First-principles data

When Zr₂FeHg in P4/mmm, #123 is calculated with r2SCAN meta-GGA, the calculated E_g is 0.00 eV.
We ran DFT (PBEsol) on PdP₂ in C2/c, #15 (uniaxially strained by -2.4% along [001], zero transverse strain) and found that its calculated E_g is 0.27 eV. Experimentally, unstrained PdP2 (C2/c) has a band gap of 0.65 eV.
When ordered In₀.₄Ga₀.₂Al₀.₄As in R3m, #160 (cell parameters taken from In₂GaAl₂P₅) is calculated with r2SCAN meta-GGA, the calculated E_g is 1.08 eV.
When BaSBr in Immm, #71 is calculated with DFT-LDA, the calculated E_g is 2.32 eV.
We ran r2SCAN meta-GGA on PtAuAg₂ in P4mm, #99 and found that its calculated E_g is 0.00 eV.
When LuAuGe in P6₃mc, #186 is calculated with HSE06 hybrid DFT, the calculated E_g is 0.00 eV.
We ran DFT (PBEsol) on Ti₂CrFe in Fm3̄m, #225 and found that its calculated E_g is 0.00 eV.
We ran OFR2 on MgTiCuZn in F4̄3m, #216 (at p = 15 GPa) and found that its calculated E_g is 0.00 eV.
When K₂YBiS₄ in P2/m, #10 (uniaxial strain ∥ [100]: +2.25%) is calculated with mTASK, the calculated E_g is 3.34 eV.
When ZnHfN₂ in I4̄2d, #122 ((001)-plane biaxial strain: +2.4%) is calculated with HSEsol, the calculated E_g is 3.22 eV.
We ran HSE06 hybrid DFT on K₂Li₂SnTe₄ in Fmm2, #42 ((001)-plane biaxial strain: +2.4%) and found that its calculated E_g is 1.84 eV.
When Ag₄RhCu in I422, #97 (cell parameters taken from Mg₄RhCu) is calculated with AM05, the calculated E_g is 0.00 eV.
When ordered CdSn₀.₅Ge₀.₅P₂ in I4̄, #82 is calculated with HSE06 hybrid DFT, the calculated E_g is 1.41 eV.
When NbW2Mo9 in Immm (-0.75% biaxial strain in the (010) plane) is calculated with HSE06 hybrid DFT, the calculated E_g is 0.00 eV.
We ran mBJ on BiN₂F₅ in Immm, #71 (shear strain of +3.6% between the [010] and [100] directions) and found that its calculated E_g is 4.27 eV.
We ran HSE06 hybrid DFT on Au₃AgCu₂ in P4/mmm, #123 and found that its calculated E_g is 0.00 eV.
We ran mBEEF on BeInAlSe₂S₂ in C2, #5 and found that its calculated E_g is 2.36 eV.
When ZrCu2Zn in Fm-3m is calculated with vdW-DF-C09, the calculated E_g is 0.00 eV.
When HgZnSeS in Cc (+2.4% uniaxial strain along [010]) is calculated with DFT-LDA (remark: doubtful: the gap is so narrow that the bands may be crossed or inverted), the calculated E_g is 0.04 eV.
We ran SG4 on CdSb₂ in I4₁22, #98 ((110)-plane biaxial strain: -1.5%) and found that its calculated E_g is 0.00 eV.
When LaTiPt₂Zn in I4̄m2, #119 ((100)-plane biaxial strain: +0.75%) is calculated with r²SCAN+SOC, the calculated E_g is 0.00 eV.
When Li2Ca2PAs in P-6m2 is calculated with CAM-B3LYP, the calculated E_g is 4.50 eV.
When MgGeO₃ ilmenite ((101̄0)-plane biaxial strain: +1.5%) is calculated with ωB97X, the calculated E_g is 10.95 eV. When unstrained MgGeO3 (Pbca) is measured, the optical gap is 5.68 eV (polycrystal, 295 K, diffuse reflectance).
When TiW2C2 in Immm (on the lattice of TiNb2C2) is calculated with HSE06 hybrid DFT, the calculated E_g is 0.00 eV.